Computed values

At the r²SCAN-L level, nickeline (NiAs) [P6$_{3}$/mmc] shows an average volume per atom of 14.4 Å³/atom. As measured, it has a volume of 14.07 Å³/atom (diffraction).
According to r2SCAN, Th2Au2Hg [P4/mbm] has an average volume per atom of 25.4 Å³/atom.
According to HSEsol, CdZnSe$_{2}$ [P$\bar{4}$m2] has an average volume per atom of 25.0 Å³/atom.
According to r2SCAN, Rb$_{2}$TiTeO$_{6}$ [R3] has an average volume per atom of 15.9 Å³/atom.
At the r2SCAN level, Zr9Mo4B [P63/mmc] shows an average volume per atom of 19.8 Å³/atom.
At the r2SCAN level, CuAlSiO4 [I-4] (no spin) shows an average volume per atom of 11.8 Å³/atom.
According to r2SCAN, TaPd$_{6}$Pt [I4/mmm] has an average volume per atom of 15.2 Å³/atom.
According to HSEsol, MgGeTeO$_{6}$ [P4$_{2}$nm] has an average volume per atom of 10.0 Å³/atom.
According to r²SCAN+rVV10, KIn$_{2}$Ga$_{2}$ [I4/mmm] has an average volume per atom of 24.8 Å³/atom.
At the r2SCAN level, CaDyZn17 [R3m] shows an average volume per atom of 15.6 Å³/atom.
According to r²SCAN+rVV10, Sc$_{2}$Ti$_{2}$O$_{7}$ [Fd$\bar{3}$m] has an average volume per atom of 10.6 Å³/atom.
At the PBEsol level, Y2ScNi [Pnma] shows an average volume per atom of 23.3 Å³/atom.